Computed values

Compound; Symmetry; Case; observed; Functional; Remark; Cell volume per atom [Å^3/atom]
AlAu; P6/mmm; -; -; r2SCAN-L; -; 19.6
xenon; Pm-3n; -; -; HSE06+D3; -; 75.3
Au4Nb; I4/m; -; -; r²SCAN; -; 17.4
disodium diselenide; P6_3/mmc; -; -; GGA-PBEsol; -; 24.8
Ir7Ti; Fm-3m; biaxial ε∥ = +1%, (001) plane; -; OFR2; -; 14.3
Gd2InLa; P4/mmm; -; -; GGA-PBEsol; not the ground state; 29.2
Mg3ZrTi2Pd6; Immm; -; -; EAM (force field); -; 17.6
AlLa3O; Pm-3m; -; -; GGA-PBEsol; -; 24.5
Au3Hf2Rh; P4mm; -0.5% [110] uniaxial strain; -; HISS; -; 17.6
Cl2IIn; C2/m; -; -; HSE06+D3; -; 38.8
Cl4Fr2Sn; I4/mmm; -; -; HSE06; -; 40.0
Ir6SiGe; I-42m; +1.5% uniaxial strain along [001]; -; HSE06; -; 13.9
NiPdIn2; P4/mmm; -; -; GAM; -; 17.3
Au2CdMg5Pt4; I4/mmm; -; -; r2SCAN+rVV10; -; 16.2
SrYAl2; Amm2; -; -; GGA-PBEsol; -; 26.8
NiRh4; I4/m; pressurized to 2.5 GPa; -; HSE03; -; 12.9
Y4CNO2; I4/mmm; -; -; GGA-PBEsol; -; 14.3
BiSbSe3; Pmn2_1; -; -; r2SCAN+D4; -; 28.5
Ni4Zn3Al; I4/mmm; at 7.5 GPa; -; vdW-DF3-opt2; -; 11.2
cubic magnesium fluorozirconate; -; -; -; HSE06; -; 15.9
As2Pd2Y; P-3m1; -; -; HSE06; -; 19.5
Ba2Si6Sr; R-3; -; -; LDA; -; 23.5
TiHfNiAu; P4mm; -; -; LAK; -; 17.1
PtV; P4/mmm; +2% [001] uniaxial strain; unstrained PtV (P4/mmm): volume 14.08 Å³/atom (diffraction); optB88-vdW; -; 14.5